Computed values

With DFT (PBEsol), we obtain for AuCo2Sn in P-6m2 (spins alternating (0001) planes) (remark: doubtful) a mean density of states in a window of roughly ±0.4 eV centred on EF of 1.550 states/eV per atom.
With PET-OMAD-S+D3(BJ) (machine-learned potential), we obtain for CuPt-ordered InGaSb2 in R3m (at 4 GPa) (remark: without LO-TO splitting) a highest phonon wavenumber at q = 0 (without LO–TO splitting) of 232 1/cm.
Calculations on InGa2AlO6 in Cm (+1.6% biaxial strain in the (001) plane, other dimensions held) with DFT (PBE) yield an average nearest-neighbor distance of 1.909 Å, a shortest Al–neighbor distance in the first coordination shell of 1.852 Å and a maximum first-shell bond length around aluminum of 1.862 Å.
Calculations on Mg2CdZn3O6 in P3m1 (+1.2% biaxial strain in the (11-20) plane) with HSE03 yield a calculated smallest direct gap of 2.630 eV.
Calculations on LiPdGa₂ in #225 ((001) in-plane biaxial strain of +1.6%) with PET-MAD-S 1.6 (machine-learned potential) yield an energy relative to the unstrained structure of 0.056 meV atom⁻¹ and a direction-averaged in-plane stress σip (positive for tension) of 0.233 GPa.
Experiment gives PtSi (Pnma) a volume of 14.95 Å³/atom (diffraction). Calculations on PtSi (platinum silicide) in #129 with MS2 yield a V/N of 14.2 Å³ per atom.
With HSE06@PBE, we obtain for an ultrathin sheet of WSSe (in-plane εxx = εyy = +1.2%) a calculated smallest direct gap of 2.181 eV.
Calculations on CdZn6Se2Te5 in R3m with DFT (PBE) yield a density of 5.375 g cm⁻³, an average nearest-neighbor distance of 2.610 Å, a lattice parameter a of 4.326 Å, a unit-cell parameter c of 74.37 Å and a mean distance between the zinc site and the 4 closest atoms of 2.631 Å.
In the lab, unstrained Cs3Sb (alloy, Fd-3m) shows a band gap of 1.6 eV (300 K). With PBE+rVV10L, we obtain for cubic Cs3Sb in Fm-3m (-1% uniaxial strain along [110]) a calculated smallest direct gap of 0.937 eV.
With DFT (PBEsol), we obtain for Al₂NP in #160 ((0001) in-plane biaxial strain of +3%) an energy relative to the unstrained structure of 16.49 meV atom⁻¹ and a direction-averaged in-plane stress σip (positive for tension) of 6.002 GPa.
Calculations on zinc-blende mercury selenide in #216 (+2.4% biaxial strain parallel to (111), zero out-of-plane strain) with DFT (PBEsol) yield an energy relative to the unstrained structure of 10.69 meV atom⁻¹ and a direction-averaged in-plane stress σip (positive for tension) of 2.540 GPa.
With DFT (PBEsol), we obtain for Sc₂InN₃ in #164 a formation energy per atom of -1.32 eV atom⁻¹.
Calculations on CoNi₂Cu in #12 ((001) in-plane biaxial strain of -1%) with DFT (PBE) yield a calculated energy band gap of 0.00 eV.
With r2SCAN meta-GGA, we obtain for FeCoB2 in Pmn21 a V/N of 7.8 Å³ per atom.
With r2SCAN meta-GGA, we obtain for BaCdAsF in #129 a V/N of 23.5 Å³ per atom.
Calculations on TiNb₂N₃ in #164 with DFT (PBEsol) yield a density of 7.574 g cm⁻³, an average nearest-neighbor distance of 2.148 Å, a lattice parameter a of 3.034 Å, a unit-cell parameter c of 7.585 Å and a mean distance between the titanium site and the 6 closest atoms of 2.113 Å.